Computed values

CHGNet 0.3.0 (machine-learned potential) gives AlB2-type MgB2 (+4.5% shear strain between [1-100] and [11-20]) (remark: without LO-TO splitting) a maximum zone-center phonon frequency (no LO-TO splitting) of 530 cm^-1. r2SCAN gives CdAlSbS (space group R3m) a directional harmonic mean hole mass ⟨1/m_h*⟩⁻¹ of 0.230 m_e. GW (G₀W₀@r2SCAN) gives AlInW2O8 (space group P-3m1, no. 164) (remark: doubtful: the step to a band edge, which was taken from another method's bands, may not hold here) a calculated band gap E_g of 6.7 eV. PBEsol gives CsInI2 (space group C2/c) a formation enthalpy of -1.1 eV per atom. PET-OMat-S (machine-learned potential) predicts that CdY3N (space group Pmmm, no. 47) has a softest optical mode frequency at q = 0 (negative if unstable) of 65.98 cm^-1. MACE-MPA-0 (machine-learned potential) predicts that CaNi2PdZn2 (space group P-3m1) has a softest optical mode frequency at q = 0 (negative if unstable) of 84.08 cm^-1. LDA gives VPbO2 (space group R-3m, no. 166) a DOS near E_F (about ±0.2 eV) of 1.020 states/eV per atom, a Fermi-surface average of v_F of 2.108 10⁵ m/s, a spin polarization near E_F of 90.23 % and a highest spin moment of any atom of 1.656 μ_B. GFN1-xTB (tight binding) predicts that B4N2PAs (space group R3m) (+2.4% uniaxial strain along [11-20]) has an energy relative to the unstrained structure of 5.492 meV per atom and a uniaxial stress (+ tensile, − compressive) of 7.644 GPa. SCAN predicts that ScPtAgIn (space group F-43m, no. 216) has a formation enthalpy of -0.8 eV per atom. LDA gives L12 Fe3Pt (-3% biaxial strain in the (111) plane) (remark: doubtful) an energy relative to the unstrained structure of 53.80 meV per atom and a mean in-plane stress σ_∥ (positive = tensile) of -27.92 GPa. PBEsol predicts that M-type LuTaO4 (space group C2/c) (-1% uniaxial strain along [001]) has a softest optical mode frequency at q = 0 (negative if unstable) of 103.0 cm^-1, a direction-averaged optical dielectric constant of 4.821 and a mean long-wavelength refractive index of 2.196. Measurements on unstrained LuTaO4 (M'-type fergusonite, P2/a, P2/c) find an electronic permittivity of 4.18 (ceramic, 300 K, infrared reflectivity fit). LDA gives Sc3In2Sn (space group P4/mmm) a DOS near E_F (about ±0.4 eV) of 0.973 states/eV per atom. HSE06 predicts that Li2AlCoO4 (space group P2/m) has a V/N of 8 A^3/atom. PBEsol predicts that Fr2TlInBr6 (space group Fm-3m, no. 225) has an average electron effective mass of 0.28 m_e. HSE12s predicts that Mn3HgTe4 (space group P1) has a directional harmonic mean hole mass ⟨1/m_h*⟩⁻¹ of 0.433 m_e and a highest spin moment of any atom of 4.720 μ_B. PET-OMAD-S (machine-learned potential) predicts that Lu2TaNbSe8 (space group C2, no. 5) has a softest optical mode frequency at q = 0 (negative if unstable) of 47.24 cm^-1. r2SCAN gives AgAuSe2 (space group C2/m, no. 12) a DOS near E_F (about ±0.2 eV) of 0.131 states/eV per atom. HSEsol gives 1T-TiS2 a calculated band gap E_g of 0.5 eV. Measurements on TiS2 (P-3m1) find a band gap of 0.17 eV (1T). PBEsol gives LaTlSe2 (space group R-3m, no. 166) (on the lattice of SmTlSe2) a softest optical mode frequency at q = 0 (negative if unstable) of 54.20 cm^-1. r2SCAN predicts that Al3NPAs (space group P3m1, no. 156) (+2% uniaxial strain along [1-100]) (remark: without LO-TO splitting) has a maximum zone-center phonon frequency (no LO-TO splitting) of 718 cm^-1. r2SCAN predicts that CsMgCuSe2 (space group Cmme, no. 67) (remark: doubtful) has a directional harmonic mean hole mass ⟨1/m_h*⟩⁻¹ of 1.119 m_e. LDA gives YClBr2 (space group C2/m, no. 12) (+2.25% biaxial strain in the (001) plane) a V/N of 32 A^3/atom. PBEsol predicts that V3Ta2WC6 (space group P4mm, no. 99) has a DOS near E_F (about ±0.4 eV) of 0.473 states/eV per atom, a G_H of 215.7 GPa, a modulus of elasticity (Hill average) of 531.1 GPa, a C11 of 641.3 GPa, a C12 of 254.7 GPa and a C13 of 126.5 GPa. LDA predicts that Sc2Ru3Ni (space group R-3m) has a formation enthalpy of -0.4 eV per atom. PET-MAD-S 1.6 (machine-learned potential) gives Cu2ZnGeSe2Te2 (space group Fmm2, no. 42) a G_H of 25.63 GPa, a modulus of elasticity (Hill average) of 66.86 GPa, a Hill-averaged Poisson ratio of 0.304, a longitudinal sound velocity v_l (polycrystalline) of 3.982 km s⁻¹, a polycrystalline transverse sound velocity of 2.111 km s⁻¹ and an elastic-constant Debye temperature T_D of 241.9 K. r2SCAN gives Si3C (space group C2/m, no. 12) (-0.75% biaxial strain in the (001) plane) a softest optical mode frequency at q = 0 (negative if unstable) of 47.63 cm^-1. r2SCAN+D4 gives CdIn2SiO6 (space group R3, no. 146) (remark: without LO-TO splitting) a maximum zone-center phonon frequency (no LO-TO splitting) of 709 cm^-1. rSCAN gives hcp Pt a DOS near E_F (about ±0.2 eV) of 1.698 states/eV per atom and a Fermi-surface average of v_F of 4.150 10⁵ m/s. r2SCAN+D3(BJ)-ATM predicts that Li2Tl2STe3 (space group C2, no. 5) has a directional harmonic mean hole mass ⟨1/m_h*⟩⁻¹ of 0.290 m_e. r2SCAN predicts that CuIn (space group P6_3/mmc, no. 194) (+3% uniaxial strain along [1-100]) has a calculated band gap E_g of 0.0 eV. vdW-DF2 predicts that VRuIrPt (space group Pmmm, no. 47) has a DOS near E_F (about ±0.2 eV) of 0.689 states/eV per atom and a Fermi-surface average of v_F of 4.206 10⁵ m/s. AM05+SOC predicts that B2 PdCu (space group Pm-3m, no. 221) has a DOS near E_F (about ±0.2 eV) of 1.007 states/eV per atom and a Fermi-surface average of v_F of 3.009 10⁵ m/s.